First-principles data

[PBE+D3(BJ)] WMoSe4 (Pmn21): average volume per atom = 20 Å3/atom
[r2SCAN meta-GGA] cesium germanium triiodide (CsGeI3) (Pnma): average volume per atom = 42 Å3/atom; vs experimental value: CsGeI3 (R3m): volume 42.79 Å³/atom (293 K, diffraction)
[r2SCAN meta-GGA] Co2PtNiSi4 (Pm), on the lattice of Ir2PtNiSi4: D(E) averaged from about 0.2 eV below to about 0.2 eV above E_F = 0.255 states/eV per atom
[DFT (PBEsol)] ScY3O6 (P-3m1): volumetric mass density = 4.710 g/cc, mean nearest-neighbour distance = 2.187 Å, lattice parameter along the a axis = 3.627 Å, cell parameter along the c axis = 12.62 Å, average distance from the Y site to the atoms in its nearest-neighbour shell = 2.211 Å
[DFT (PBEsol)] RuNiAl2 (Cmmm), +2% uniaxial strain along [100]: average volume per atom = 13 Å3/atom
[DFT (PBEsol)] titanium disulfide (TiS2) (P-3m1), +1.5% (0001) biaxial strain, out-of-plane dimension fixed (remark: doubtful): D(E) averaged from about 0.2 eV below to about 0.2 eV above E_F = 0.172 states/eV per atom
[DFT (PBEsol)] RbLaS2 (R-3m), ε_[0001] = +1.6%, uniaxial: min. optical phonon freq. at Γ (imag. as negative) = 65.74 cm^-1, orientationally averaged electronic relative permittivity ε_r,∞ = 4.800, long-wavelength index of refraction (isotropic average) = 2.191, double refraction (n_e − n_o) = -0.267
[PET-MAD-S 1.6 (machine-learned potential)] TaNbCN (P4/mmm): B_0 = 248 GPa
[rev-vdW-DF2] 2H-tungsten ditelluride, +0.8% biaxial strain parallel to (0001): lattice parameter along the a axis = 3.564 Å, cell parameter along the c axis = 14.06 Å, volumetric mass density = 9.429 g/cc, mean nearest-neighbour distance = 2.742 Å, shortest center-to-vertex distance in the Te coordination polyhedron = 2.742 Å, longest Te bond length in the first coordination shell = 2.742 Å; vs experimental value: unstrained WTe2 (orthorhombic, Pmn21): density 9.43 g/cm³ (298 K)
[PET-OMAD-S (machine-learned potential)] PdAu (R-3m), -1% biaxial strain parallel to (10-10): E_strained − E_unstrained = 1.933 meV atom⁻¹, average in-plane stress (tensile positive) = -2.003 GPa
[DFT (PBEsol)] Ta2Be (I4/mcm), on the lattice of Ta2Si: mean nearest-neighbour distance = 2.592 Å, average Be-site bond length (10 nearest neighbors) = 2.606 Å
[DFT (PBEsol)] Sb2Si2O7 (Fd-3m): volumetric mass density = 5.934 g/cc, mean nearest-neighbour distance = 1.910 Å, lattice parameter along the a axis = 9.732 Å, average Si-site bond length (6 nearest neighbors) = 1.836 Å
[DFT (PBEsol)] Al4GeO8 (C2/m): directional harmonic mean hole mass ⟨1/m_h*⟩⁻¹ = 4.956 m_0
[DFT (PBE)] Li2MnV3O8 (R3m): heat of formation = -2.2 eV per atom
[AM05] In3PAsSb (Imm2), +0.75% biaxial strain in the (001) plane: calculated bandgap = 0.0 eV
[DFT (PBEsol)] wurtzite indium arsenide (P63mc), +1% (0001) biaxial strain, out-of-plane dimension fixed (remark: without LO-TO splitting): highest-frequency Γ mode without LO–TO splitting = 206 cm^-1; vs experimental value: InAs (P63mc): highest zone-centre phonon 217.2 cm⁻¹ (nanostructure, 78 K, Raman scattering)